We ran DFT (PBEsol) on Al3GaC2O2 in Fmm2 (-0.8% uniaxial strain along [010]) and found that its volume is 11.4 Å³/atom. When Ga6 In1 Sb7 in R3m is calculated with PET-OMAD-S (machine-learned potential), the volume is 29.4 Å³/atom. When Hf1 Lu1 O6 Ta1 in P42nm is calculated with DFT (PBEsol) (remark: without LO-TO splitting), the highest zone-center phonon frequency is 814 cm-1. When Ge1 K3 Se3 in C2/m ((010) plane strained biaxially by -3.6%) is calculated with DFT (PBEsol), the energy relative to the unstrained cell is 11.87 meV/atom and the mean in-plane stress, positive in tension is -1.825 GPa. We ran DFT (PBEsol) on Hf3PbO8 in Immm (-1% biaxial strain in the (001) plane) and found that its energy relative to the unstrained cell is 4.148 meV/atom and its mean in-plane stress, positive in tension is -5.272 GPa. We ran AM05 on N6 Sc1 Y5 in C2/m (remark: doubtful: the gap is so narrow that the bands may be crossed or inverted) and found that its calculated smallest direct gap is 0.520 eV. As measured, unstrained NbPO5 (P4/n) has a volume of 11.97 Å³/atom (diffraction). We ran DFT (PBEsol) on high-temperature tetragonal NbPO5 ((100) plane strained biaxially by -0.8%) and found that its volume is 11.9 Å³/atom. When LiY4Zn2Al in R-3m is calculated with hybrid DFT (HSE06), the density of states within about 0.2 eV of the Fermi level is 0.730 states/eV per atom. We ran CHGNet 0.3.0 (machine-learned potential) on Al1 B3 N4 in P-4m2 ((001) plane strained biaxially by +2.4%) and found that its energy relative to the unstrained cell is 10.19 meV/atom and its mean in-plane stress, positive in tension is 9.747 GPa. We ran DFT (PBEsol) on ordered Mg0.5Zn0.5Se in Pna21 and found that its mean electron effective mass is 0.15 m_e. We ran DFT (r2SCAN) on ordered CsAuTe2.5Se0.5 in C2 and found that its mean electron effective mass is 0.77 m_e. We ran hybrid DFT (HSE06) on Ga5 In2 Sb7 in R3m and found that its formation energy is -0.22 eV/atom. We ran WC on Ba1 Ca1 Mg1 in I4mm ((110) plane strained biaxially by +1%) (remark: doubtful: it relaxed to a cell whose proportions differ from the given one's by over 8%) and found that its density of states within about 0.2 eV of the Fermi level is 0.895 states/eV per atom, its mean Fermi velocity is 3.728 10⁵ m/s, its energy relative to the unstrained cell is 0.988 meV/atom and its mean in-plane stress, positive in tension is 0.445 GPa. When Au1 Ni2 Pd1 Sn2 in Cmmm is calculated with AM05, the density of states within about 0.4 eV of the Fermi level is 0.587 states/eV per atom. When ordered Cd0.4Zn0.6Te in R3m is calculated with DFT (r2SCAN) (remark: without LO-TO splitting), the highest zone-center phonon frequency is 192 cm-1. We ran DFT (r2SCAN) on WC-type NbN in P-6m2 (uniaxial strain ε = -2% along [11-20]) and found that its mean transverse strain is 0.430 %.